Computed values

- YVS₄ (space group No. 88): revTPSS (remark: doubtful: it includes the strain energy of another functional's geometry) ΔEf -1.15 eV per atom
- InYTe₂ (space group No. 66): WC (remark: doubtful: it includes the strain energy of another functional's geometry) ΔEf -0.81 eV per atom
- Pd₂NiSn₄ (space group No. 166): DFT-r2SCAN a-axis lattice constant 4.210 Å, volumetric mass density 8.755 g/cm3, mean nearest-neighbor separation 2.641 Å
- CdAl₄P₄Se (space group No. 160): PET-OMat-S (machine-learned potential) (remark: without LO-TO splitting) ω_max(Γ) 444 cm^-1
- Sc₂InGaO₆ (space group No. 146), 67% unlike-species pairs, R3 ordering: DFT (LDA) effective mass of electrons 0.43 m_0
- TiAl3-type Pd₃In: WC atomic volume 15.8 Å^3/atom
- Ba2AgSbO6 (space group I4/m), +1.2% uniaxial strain along [001]: DFT-HSE06 effective mass of electrons 4.58 m_0
- Rb4CuAu3O8 (space group Cm), at 1 GPa: DFT-HSE06 maximum distance from Rb to its first-shell neighbors 3.074 Å, ΔV/V -4.335 %
- Co5Pd2Ni5 (space group C2/m): EAM (force field) bulk modulus B 168 GPa
- ordered Pd₅Se₀.₅S₃.₅ (space group No. 1), ε_[010] = -2%, uniaxial: DFT-r2SCAN a-axis lattice constant 4.551 Å, lattice constant b 6.363 Å, length of lattice vector c 10.82 Å, volumetric mass density 7.412 g/cm3, mean nearest-neighbor separation 2.345 Å, shortest Pd–neighbor distance in the first coordination shell 2.329 Å
- Zr₂WTi₂C₅ (space group No. 160), 25% unlike-species pairs, R3m ordering: PET-MAD-S 1.6 (machine-learned potential) atomic volume 11.3 Å^3/atom
- Re₃Al₅ (space group No. 65): DFT-PBEsol density of states within about 0.4 eV of the Fermi energy 0.769 states/eV per atom
- Lu₄Sn₃GeO₁₄ (space group No. 166): MACE-MPA-0 (machine-learned potential) ΔEf -2.77 eV per atom
- TiPtNiMg (space group F-43m): DFT-PBEsol ΔEf -0.59 eV per atom
- ordered Si₂.₅Ge₁.₅C (space group No. 8): GFN1-xTB (tight binding) density of states within about 0.2 eV of the Fermi energy 0.064 states/eV per atom
- tungsten disulfide, nanosheet, -0.5% in-plane biaxial strain: DFT-HSE06 calculated minimum vertical band gap 2.325 eV
- CoPtCu₅ (space group No. 160), (0001) biaxial strain, ε = +1.2%: EAM (force field) atomic volume 12.2 Å^3/atom
- C2ZnN2 (space group I-42d): HSE06+D3 (remark: doubtful) harmonic average of the effective mass of holes over crystal directions 4.792 m_0
- C4S6 (space group P21/c), -1% biaxial strain in the (010) plane: r2SCAN+D3(BJ) atomic volume 19.0 Å^3/atom; vs lab value: unstrained C4S6 (P21/c): volume 19.03 Å³/atom (293 K, diffraction)
- CaAuAg₃ (space group No. 107): DFT-r2SCAN volumetric mass density 8.669 g/cm3, mean nearest-neighbor separation 2.806 Å, a-axis lattice constant 4.038 Å, average distance from the Ag site to the atoms in its nearest-neighbour shell 2.817 Å
- Ni4IrCu2 (space group C2/m): DFT-PBEsol ΘD (elastic) 426.2 K
- NbMoGa₆ (space group No. 123): DFT-HSE06 stiffness matrix element C13 62.83 GPa, stiffness matrix element C33 279.5 GPa, stiffness matrix element C44 87.88 GPa, maximum site-projected spin moment 0.914 Bohr magnetons, νH 0.232, longitudinal sound velocity vl (polycrystalline) 5.677 km s⁻¹
- Co₂NiCu (space group No. 11): HSE12s calculated energy gap 0.00 eV
- Ta₂W₃Co₄ (space group No. 164): HISS density of states within about 0.2 eV of the Fermi energy 0.319 states/eV per atom, spin polarization P close to the Fermi level 26.00 %, maximum site-projected spin moment 1.981 Bohr magnetons
- Fe₂Cr₃O₈ (space group No. 160): HSE03 (remark: doubtful: the run may have ended in a false, metastable or unconverged electronic or spin state) maximum site-projected spin moment 4.078 Bohr magnetons
- NiVO₄ (space group No. 13), pressurized to 3 GPa: DFT-HSE06 net spin moment 0.17 Bohr magnetons per atom
- MnNi₂ (space group No. 11), ε_[100] = +1.5%, uniaxial: SevenNet-0 (machine-learned potential) energy relative to the unstrained structure 0.867 meV per atom, longitudinal stress in uniaxial tension (+) or compression (−) 1.582 GPa
- MoIr3 (space group P63/mmc), +3% uniaxial strain along [1-100], other dimensions held: WC calculated energy gap 0.00 eV
- NbCu3 (space group Pm-3m): DFT-HSE06 (remark: doubtful) net spin moment 0.71 Bohr magnetons per atom
- Ba2AuCuBi2 (space group P-6m2), at 6 GPa: DFT-r2SCAN a-axis lattice constant 4.736 Å, volumetric mass density 9.229 g/cm3, mean nearest-neighbor separation 2.991 Å, average distance from the Bi site to its 3 nearest neighbors 2.734 Å
- C₁₀H₁₀Cl₄N₂Pt (space group No. 12), pressurized to 1.5 GPa: DD-PBE0 calculated energy gap 2.95 eV
- Mn₃Pt₁₂Cu (space group No. 123): rev-vdW-DF2 calculated energy gap 0.00 eV